Computed values

At the GGA-PBEsol level, Fe<sub>3</sub>Co<sub>2</sub>O<sub>5</sub> (R-3m, #166) shows a lattice constant a of 3.062 Å, a lattice constant c of 34.70 Å, a density of 6.459 g/cm³, a mean distance to the nearest neighbour of 2.104 Å, a shortest distance from Co to its first shell of neighbours of 2.095 Å and a longest distance from Co to its first shell of neighbours of 2.116 Å.

According to r²SCAN, Nb<sub>2</sub>Ru<sub>4</sub>CuAl<sub>3</sub> (Amm2, #38) has a lattice constant a of 3.089 Å, a lattice constant b of 4.273 Å, a lattice constant c of 21.69 Å, a density of 8.523 g/cm³, a mean distance to the nearest neighbour of 2.589 Å and a shortest distance from Ru to its first shell of neighbours of 2.570 Å.

At the GGA-PBEsol level, α-tungsten trioxide (P4/ncc, #130) (ε_[110] = -3%, uniaxial) shows a lattice constant a of 5.151 Å, a lattice constant c of 7.887 Å, a density of 7.359 g/cm³, a mean distance to the nearest neighbour of 1.830 Å, a shortest distance from O to its first shell of neighbours of 1.765 Å and a longest distance from O to its first shell of neighbours of 1.905 Å. When unstrained WO3 (P21/c) is measured, the density is 7.16 g/cm³. When unstrained WO3 (P4/ncc) is measured, a = 5.288, c = 7.863 Å (diffraction).

At the GGA-PBE level, orthorhombic nickel germanide (+2% (001) biaxial strain) shows a lattice constant a of 5.509 Å, a lattice constant b of 3.548 Å, a lattice constant c of 5.728 Å, a density of 7.792 g/cm³, a mean distance to the nearest neighbour of 2.369 Å and a shortest distance from Ni to its first shell of neighbours of 2.369 Å. In the lab, NiGe (Pnma) shows a = 5.4, b = 3.45, c = 5.85 Å (powder, X-ray diffraction, on the paper's own axes).

According to GGA-PBEsol, Sb<sub>3</sub>GaO<sub>4</sub>S<sub>2</sub> (Amm2, #38) (at 8 gigapascals) has a lattice constant a of 5.020 Å, a lattice constant b of 5.025 Å, a lattice constant c of 11.06 Å, a density of 6.701 g/cm³, a mean distance to the nearest neighbour of 2.232 Å and a mean distance from the Ga site to its 4 nearest neighbours of 2.022 Å.

According to GGA-PBE, ordered HgS<sub>0.5</sub>Se<sub>0.5</sub> (P-4m2, #115) has a lattice constant a of 4.338 Å, a lattice constant c of 6.144 Å, a density of 7.357 g/cm³ and a mean distance to the nearest neighbour of 2.638 Å.

According to GGA-PBE, BaSc2ZrO6 (R32) has a lattice constant a of 5.733 Å, a lattice constant c of 14.29 Å, a density of 5.077 g/cm³ and a mean distance to the nearest neighbour of 2.071 Å.

At the GGA-PBE level, Mg<sub>3</sub>Zn<sub>4</sub>S<sub>2</sub>Se<sub>5</sub> (R3m, #160) shows a lattice constant a of 4.067 Å, a lattice constant c of 70.09 Å, a density of 3.936 g/cm³, a mean distance to the nearest neighbour of 2.468 Å, a shortest distance from Se to its first shell of neighbours of 2.478 Å and a longest distance from Se to its first shell of neighbours of 2.597 Å.